When CdTe (F-43m) is measured, the thermal conductivity is 6.28 W/(m K) (lattice part). At the Boltzmann equation in PET-MAD, on a structure that the potential relaxed and DFT didn't level, cadmium telluride (CdTe) in F-43m, #216 (temperature: 300) shows a mean lattice thermal conductivity at 300 K by the Boltzmann equation in a learned potential of 5.91 W/(m K), a lattice thermal conductivity in its best direction at 300 K by the Boltzmann equation in a learned potential of 5.91 W/(m K), a lattice thermal conductivity in its worst direction at 300 K by the Boltzmann equation in a learned potential of 5.91 W/(m K), a mean lattice thermal conductivity with one isotope of each element at 300 K by the Boltzmann equation in a learned potential of 6.05 W/(m K), a mean width of the phonons, as a share of their frequency, at 300 K by the Boltzmann equation in a learned potential of 3.14 % and a share of the lattice thermal conductivity that is tunnelling between modes at 300 K by the Boltzmann equation in a learned potential of 2.22 %.
Experiment gives O6Se2Ti (P21/c) a volume of 13.75 Å³/atom (diffraction). At the r2SCAN level, O6Se2Ti in P2_1/c, #14 shows a volume of 14.1 Å³/atom.
According to r²SCAN+rVV10, the Bi2SrZn(112) surface in I4/mmm, #139 has a surface energy of 0.70 J/m2.
At the r2SCAN level, CuGaMnS3 in I-42d, #122 shows a density of 4.05 g/cm³, an energy above competing phases of 7 meV/atom and a cohesive energy of 3.98 eV/atom.
At the r2SCAN level, MgS3Zn2 in Cmc2_1, #36 shows a formation energy of -1.20 eV/atom.
According to r2SCAN, the (011) surface of NbVO5 in Pnma has a surface energy of 0.54 J/m2.
At the perturbation theory (r²SCAN) level, ordered Ga0.875Al0.125Sb in F-43m, #216 shows an electronic permittivity, as AMSET was given it of 14.4.
At the r2SCAN level, M'-type yttrium tantalate shows a lattice thermal conductivity along a at 300 K by the Boltzmann equation in r2SCAN of 7.12 W/(m K), a lattice thermal conductivity along b at 300 K by the Boltzmann equation in r2SCAN of 4.72 W/(m K), a lattice thermal conductivity along c at 300 K by the Boltzmann equation in r2SCAN of 7.65 W/(m K), a free path beyond which half of the heat is carried at 300 K by the Boltzmann equation in r2SCAN of 22.4 nm, a mean lattice thermal conductivity with one isotope of each element at 300 K by the Boltzmann equation in r2SCAN of 6.53 W/(m K) and a share of the heat-carrying phonons' scattering that is by four-phonon collisions at 300 K by the Boltzmann equation in r2SCAN of 4.3 %.